Calculated properties

crystal, space group, case, method, result, observed
hexagonal Al₂NP, P6̄m2, -, PBE+D3(BJ), unit cell dimension a 3.604 Å; c-axis lattice parameter 6.839 Å; theoretical density 2.136 g/cm3; average nearest-neighbor distance ⟨d_NN⟩ 2.081 Å, -
orthorhombic WVO₄, Cmmm, -1.2% uniaxial strain parallel to [100], GGA-PBE, unit cell dimension a 6.565 Å; unit-cell edge length b 6.847 Å; c-axis lattice parameter 2.880 Å; theoretical density 7.664 g/cm3; average nearest-neighbor distance ⟨d_NN⟩ 1.960 Å; minimum distance from V to its nearest neighbors 1.976 Å, -
InGa3Al2N6, P-4m2, -2.25% biaxial strain in the (110) plane, GGA-PBE, unit cell dimension a 3.238 Å; c-axis lattice parameter 13.46 Å; theoretical density 5.442 g/cm3; average nearest-neighbor distance ⟨d_NN⟩ 1.947 Å; minimum distance from In to its nearest neighbors 2.128 Å; largest In–ligand distance in the first coordination shell 2.128 Å, -
monoclinic RuRh, P2/m, -, GGA-PBE, unit cell dimension a 6.399 Å; unit-cell edge length b 2.722 Å; c-axis lattice parameter 6.413 Å; theoretical density 12.17 g/cm3; average nearest-neighbor distance ⟨d_NN⟩ 2.633 Å; lattice angle β of the conventional cell 94.84 deg, -
rhombohedral HoCr₁₂B₆, R3̄m, -, GGA-PBE, unit cell dimension a 9.696 Å; c-axis lattice parameter 7.523 Å, -
Ba2YCu3O8, P4/mmm, -, r²SCAN, unit cell dimension a 3.886 Å; c-axis lattice parameter 11.43 Å; theoretical density 6.563 g/cm3; average nearest-neighbor distance ⟨d_NN⟩ 2.106 Å; minimum distance from Ba to its nearest neighbors 2.747 Å; largest Ba–ligand distance in the first coordination shell 2.748 Å, -
orthorhombic Ru₂CuNi, Pmmm, -, GGA-PBEsol, unit cell dimension a 2.564 Å; unit-cell edge length b 3.733 Å; c-axis lattice parameter 5.113 Å; theoretical density 11.01 g/cm3; average nearest-neighbor distance ⟨d_NN⟩ 2.535 Å; minimum distance from Cu to its nearest neighbors 2.557 Å, -
CaGe2O5, P-1, -1.5% uniaxial strain along [010], GGA-PBE, unit cell dimension a 5.599 Å; unit-cell edge length b 5.511 Å; c-axis lattice parameter 6.984 Å; theoretical density 4.650 g/cm3; average nearest-neighbor distance ⟨d_NN⟩ 1.861 Å; minimum distance from O to its nearest neighbors 1.774 Å, "CaGe2O5 (P-1): c = 6.862 Å (powder X-ray diffraction, on the paper's own axes); unstrained CaGe2O5 (phase not stated): density 4.86 g/cm³"
Sc2GaAlO6, R3, at 10 GPa, GGA-PBEsol, unit cell dimension a 5.065 Å; c-axis lattice parameter 13.11 Å; theoretical density 4.835 g/cm3; average nearest-neighbor distance ⟨d_NN⟩ 1.910 Å; minimum distance from Al to its nearest neighbors 1.853 Å; largest Al–ligand distance in the first coordination shell 1.937 Å, -
orthorhombic ZrGeO₄, Pmn2₁, -, r²SCAN, unit cell dimension a 3.096 Å; unit-cell edge length b 9.331 Å; c-axis lattice parameter 4.614 Å; theoretical density 5.677 g/cm3; average nearest-neighbor distance ⟨d_NN⟩ 1.941 Å; minimum distance from Zr to its nearest neighbors 2.045 Å, -
monoclinic Mg₂CuV₂O₈, P2₁/c, -, PBE+U, unit cell dimension a 6.466 Å; unit-cell edge length b 8.239 Å; c-axis lattice parameter 6.278 Å; lattice angle β of the conventional cell 115.6 deg, "a = 6.167, b = 8.172, c = 6.4 Å (single crystal, single-crystal diffraction, on the paper's own axes)"
hexagonal WNbO₄, P6̄m2, -, PBE+D3(BJ), unit cell dimension a 2.892 Å; c-axis lattice parameter 9.857 Å; theoretical density 7.924 g/cm3; average nearest-neighbor distance ⟨d_NN⟩ 2.058 Å; minimum distance from W to its nearest neighbors 2.062 Å; largest W–ligand distance in the first coordination shell 2.062 Å, -
hexagonal HfWN₂, P6̄m2, +2.4% uniaxial strain parallel to [0001], GGA-PBEsol, unit cell dimension a 2.906 Å; c-axis lattice parameter 5.992 Å; theoretical density 14.79 g/cm3; average nearest-neighbor distance ⟨d_NN⟩ 2.200 Å; minimum distance from W to its nearest neighbors 2.147 Å; largest W–ligand distance in the first coordination shell 2.147 Å, -
CaCo4O8, R-3m, -1% uniaxial strain along [0001], GGA-PBEsol, unit cell dimension a 5.587 Å; c-axis lattice parameter 16.03 Å; theoretical density 4.643 g/cm3; average nearest-neighbor distance ⟨d_NN⟩ 1.907 Å; minimum distance from O to its nearest neighbors 1.857 Å; largest O–ligand distance in the first coordination shell 1.879 Å, -
orthorhombic ordered KTa₀.₅Nb₀.₅O₃, Amm2, "biaxial ε_∥ = -0.75%, (001) plane", GGA-PBEsol, unit cell dimension a 3.952 Å; unit-cell edge length b 7.904 Å; c-axis lattice parameter 8.087 Å; theoretical density 5.891 g/cm3; average nearest-neighbor distance ⟨d_NN⟩ 2.104 Å; minimum distance from Nb to its nearest neighbors 1.891 Å, -
rock-salt InTe, -, at a pressure of 0.5 GPa, r²SCAN, unit cell dimension a 6.209 Å; theoretical density 6.726 g/cm3; average nearest-neighbor distance ⟨d_NN⟩ 3.105 Å; minimum distance from Te to its nearest neighbors 3.105 Å; largest Te–ligand distance in the first coordination shell 3.105 Å; relative volume change -1.079 %, InTe (Fm-3m) at ambient pressure: a = 6.16 Å (diffraction); InTe (I4/mcm) at ambient pressure: density 6.29 g/cm³ (298 K)